Simulation summary

We ran r2SCAN meta-GGA on cubic perovskite cesium cadmium tribromide and found that its volume is 34 Å³ per atom. As measured, it has a volume of 30.28 Å³/atom (diffraction).
When Y2Ga3AlN6 [P3m1] is calculated with PET-OMat-S (machine-learned potential), the volume is 11 Å³ per atom.
We ran DFT (PBEsol) on MgZnO2 [P4/mmm, #123] (-0.75% biaxial strain in the (001) plane) and found that its volume is 9 Å³ per atom.
When CdZnO2 [R3m, #160] (-1.5% biaxial strain in the (10-10) plane) is calculated with PET-MAD-S 1.6 (machine-learned potential), the volume is 14 Å³ per atom.
We ran DFT (PBEsol) on rock salt silver monochloride [Fm-3m, #225] (+0.8% biaxial strain in the (111) plane) and found that its volume is 20 Å³ per atom. Experiment gives unstrained AgCl (Fm-3m) a volume of 21.33 Å³/atom (diffraction).
When FeCoPt2 [Fm-3m, #225] is calculated with DFT (PBE) (remark: not the ground state), the volume is 14 Å³ per atom.
We ran EAM (force field) on Ta4MoWCo2 [P4/mmm, #123] (+0.75% biaxial strain in the (110) plane) and found that its volume is 16 Å³ per atom.
When InAgBr2 [R3m, #160] (at 4 GPa) is calculated with PET-OMat-S (machine-learned potential), the volume is 29 Å³ per atom.
We ran DFT (PBEsol) on Al3PSb2 [P3m1, #156] and found that its volume is 26 Å³ per atom.
When Cr3Ge [Cmmm, #65] is calculated with MACE-MPA-0 (machine-learned potential), the volume is 12 Å³ per atom.
When ZrTi2GeO8 [P2] (-1.5% uniaxial strain along [010]) is calculated with PET-OMat-S (machine-learned potential), the volume is 12 Å³ per atom.
When carborundum [P-6m2, #187] is calculated with DFT (PBEsol), the volume is 9 Å³ per atom. In experiments on SiC (R3m), the volume is 10.33 Å³/atom (diffraction).
When Sn2GeC [P-4m2, #115] (+2% biaxial strain in the (001) plane) is calculated with r2SCAN meta-GGA, the volume is 22 Å³ per atom.
When Co4GeSi3 [R3, #146] (at 4 GPa) is calculated with SevenNet-0 (machine-learned potential), the volume is 11 Å³ per atom.
We ran PBE+D3 on dialuminum trisulfide [C2/m, #12] and found that its volume is 19 Å³ per atom.
When BAl2As3 [P3m1, #156] is calculated with DFT (PBEsol), the volume is 20 Å³ per atom.